DFT results

BaCaVO(PO$_{4}$)$_{2}$ (P2$_{1}$/c, #14), temperature: 300 K | r2SCAN+U | wavenumber below which vibrational modes carry 50% of the heat current: 51 1/cm | wavenumber below which vibrational modes carry 90% of the heat current: 272 1/cm
monoclinic terbium oxyhydroxide, electron carriers | r2SCAN+SOC | Seebeck coefficient at 900 K and a carrier concentration of 1e+18 cm⁻³: -548 μV/K | Seebeck coefficient at 900 K and a carrier concentration of 1e+19 cm⁻³: -352 μV/K | Seebeck coefficient at 900 K and a carrier concentration of 1e+20 cm⁻³: -174 μV/K | Seebeck coefficient at 900 K and a carrier concentration of 1e+21 cm⁻³: -101 μV/K
silver zinc tin sulfide (Ag$_{2}$ZnSnS$_{4}$) (I$\bar{4}$, #82), temperature: 300 K | r²SCAN | phonon thermal conductivity (κ$_{ph}$): 0.82 W/(m K) | lattice thermal conductivity without isotope scattering: 0.82 W/(m K) | polycrystalline lattice thermal conductivity (100 nm grain size): 0.67 W/(m K) | lattice thermal diffusivity: 0.49 mm²/s | constant-volume heat capacity: 1.66 MJ/(m³ K) | anharmonic phonon line width in % of frequency (heat-capacity-weighted average): 3.5
ordered BaTe$_{0.5}$Se$_{0.375}$S$_{0.125}$ (R$\bar{3}$m, #166) | r2SCAN+rVV10 (remark: without LO-TO splitting) | highest optical phonon frequency at Γ: 158 1/cm
SrHfF$_{6}$ (P2$_{1}$/c, #14), holes in the valence band | HSE06+SOC (remark: The holes are so heavy that they may hop rather than move in bands, which the calculation assumes) | Seebeck coefficient at 900 K and a carrier concentration of 1e+18 cm⁻³: 915 μV/K | Seebeck coefficient at 900 K and a carrier concentration of 1e+19 cm⁻³: 716 μV/K | Seebeck coefficient at 900 K and a carrier concentration of 1e+20 cm⁻³: 518 μV/K | Seebeck coefficient at 900 K and a carrier concentration of 1e+21 cm⁻³: 319 μV/K
BeCN$_{2}$ (Cm, #8) | r2SCAN and r2SCAN+rVV10 | maximum Pockels coefficient r$_{max}$: 5.36 pm/V | (n³r)_max: 57.0 pm/V | maximum electro-optic figure of merit n³r/ε (ε along the field): 7.86 pm/V
PtIn$_{6}$Ga$_{2}$O$_{8}$ (Fm$\bar{3}$m, #225) | r²SCAN | frequency of the highest polar LO mode: 567 1/cm
Ag3P11 (Cm) | HSE06+SOC | intrinsic thermopower at 900 K with a scattering rate proportional to the density of states: 711 μV/K
ordered CdSn$_{0.5}$Si$_{0.5}$As$_{2}$ (I$\bar{4}$2m, #121), holes in the valence band | r2SCAN+SOC (remark: The undoped crystal's own electrons and holes change the coefficient by 10 μV/K or more up to 10¹⁹ per cm³ at 300 K, up to 10²⁰ at 600 K and up to 10²⁰ at 900 K, and the second set's often at heavier doping and lower temperature too. Those values, of which some even have their sign reversed, hang on the gap, and on giving electrons and holes the same relaxation time. r2SCAN usually makes a gap too narrow) | Seebeck coefficient at room temperature and a carrier concentration of 1e+18 cm⁻³: -40 μV/K | Seebeck coefficient at room temperature and a carrier concentration of 1e+19 cm⁻³: 97 μV/K | Seebeck coefficient at room temperature and a carrier concentration of 1e+20 cm⁻³: 136 μV/K | Seebeck coefficient at room temperature and a carrier concentration of 1e+21 cm⁻³: 55 μV/K
CuCoGeS$_{4}$ (Imma, #74), temperature: 300 K | r²SCAN | wavenumber below which vibrational modes carry 50% of the heat current: 56 1/cm | wavenumber below which vibrational modes carry 90% of the heat current: 142 1/cm
Ca$_{4}$P$_{6}$N$_{12}$S (I$\bar{4}$3m, #217), temperature: 300 K | r²SCAN | median mean free path of heat-carrying phonons: 7.2 nm | median v$_{g}$ (heat carriers): 3.1 km s⁻¹ | median phonon lifetime (heat-carrying modes): 2.8 ps
ordered Sr$_{0.5}$Ca$_{0.5}$Ga$_{2}$O$_{4}$ (Imm2, #44) | r²SCAN (remark: signs depend on the cell's orientation) | piezoelectric constant d15: -0.3 pC/N | piezoelectric constant d24: -15.1 pC/N | piezoelectric constant d31: 2.5 pC/N | piezoelectric constant d32: 6.3 pC/N | piezoelectric constant d33: -12.1 pC/N
Cs6InAs3 (P21/m) | r2SCAN+rVV10 | centroid of the Cs-projected phonon DOS: 57 1/cm | centroid of the In-projected phonon DOS: 112 1/cm | centroid of the As-projected phonon DOS: 103 1/cm
post-perovskite magnesium metagermanate | r²SCAN | Mg RMS displacement per axis at 0 K: 0.060 angstrom | Ge RMS displacement per axis at 0 K: 0.033 angstrom | O RMS displacement per axis at 0 K: 0.050 angstrom
Cs$_{2}$HgF$_{4}$ (I4/mmm, #139), electron carriers | r2SCAN+SOC | Seebeck coefficient at 900 K and a carrier concentration of 1e+18 cm⁻³: -584 μV/K | Seebeck coefficient at 900 K and a carrier concentration of 1e+19 cm⁻³: -387 μV/K | Seebeck coefficient at 900 K and a carrier concentration of 1e+20 cm⁻³: -200 μV/K | Seebeck coefficient at 900 K and a carrier concentration of 1e+21 cm⁻³: -65 μV/K
SrInF$_{5}$ (C2/c, #15), temperature: 300 K | r²SCAN | phonon thermal conductivity in the a direction inside one 100 nm grain: 2.3 W/(m K) | κ$_{L}$ along b in a single 100 nm grain: 1.5 W/(m K) | c-axis lattice thermal conductivity of a single 100 nm grain: 2.1 W/(m K)
AgBi(SO4)2 (R-3) | r²SCAN (remark: has imaginary modes; without LO-TO splitting) | highest optical phonon frequency at Γ: 1259 1/cm
ordered PbZr$_{0.5}$Ti$_{0.5}$O$_{3}$ (P4mm, #99) | r²SCAN | root-mean-square displacement of lead along the c axis at 298 K: 0.088 angstrom | r.m.s. amplitude of thermal vibration of Pb transverse to the c-axis at T = 298 K: 0.125 angstrom | root-mean-square displacement of zirconium along the c axis at 298 K: 0.070 angstrom | r.m.s. amplitude of thermal vibration of Zr transverse to the c-axis at T = 298 K: 0.063 angstrom | root-mean-square displacement of titanium along the c axis at 298 K: 0.082 angstrom | r.m.s. amplitude of thermal vibration of Ti transverse to the c-axis at T = 298 K: 0.067 angstrom
NaMnAsO$_{4}$ (Pnma, #62) | HSE | optical dielectric constant: 2.93 | optical refractive index: 1.71 | birefringence: 0.015 | R (below E$_{g}$): 0.069 | α$_{e}$: 8.35 Å³ per formula unit
Pb$_{2}$HgO$_{2}$Cl$_{2}$ (C2/m, #12), temperature: 300 K | r2SCAN+rVV10 | wavenumber below which vibrational modes carry 50% of the heat current: 36 1/cm | wavenumber below which vibrational modes carry 90% of the heat current: 282 1/cm
Ru$_{7}$B$_{3}$ (P6$_{3}$mc, #186), temperature: 300 K | r²SCAN (remark: metallic, and in good metals electrons carry most of the heat; the lattice part leaves out scattering by electrons, so may be too high) | Wiedemann–Franz estimate of κ$_{e}$ at room temperature: 5.3 W/(m K) | phonon thermal conductivity (κ$_{ph}$): 4.0 W/(m K) | lattice thermal conductivity without isotope scattering: 4.1 W/(m K) | polycrystalline lattice thermal conductivity (100 nm grain size): 3.1 W/(m K) | lattice thermal diffusivity: 1.3 mm²/s | constant-volume heat capacity: 3.09 MJ/(m³ K) | anharmonic phonon line width in % of frequency (heat-capacity-weighted average): 2.1
suolunite (Ca$_{2}$Si$_{2}$O$_{5}$(OH)$_{2}$·H$_{2}$O) | r²SCAN | V/N: 10.2 Å3/atom; vs experiment: volume 10.29 Å³/atom (diffraction)
AgAlSnTe4 (I-4) | HSE06+SOC | S (undoped, 600 K): -49 μV/K | S (undoped, 900 K): -68 μV/K
InAlSnF$_{6}$ (Cm, #8), electron carriers | HSE06+SOC | Seebeck coefficient at room temperature and a carrier concentration of 1e+18 cm⁻³: -525 μV/K | Seebeck coefficient at room temperature and a carrier concentration of 1e+19 cm⁻³: -329 μV/K | Seebeck coefficient at room temperature and a carrier concentration of 1e+20 cm⁻³: -153 μV/K | Seebeck coefficient at room temperature and a carrier concentration of 1e+21 cm⁻³: -67 μV/K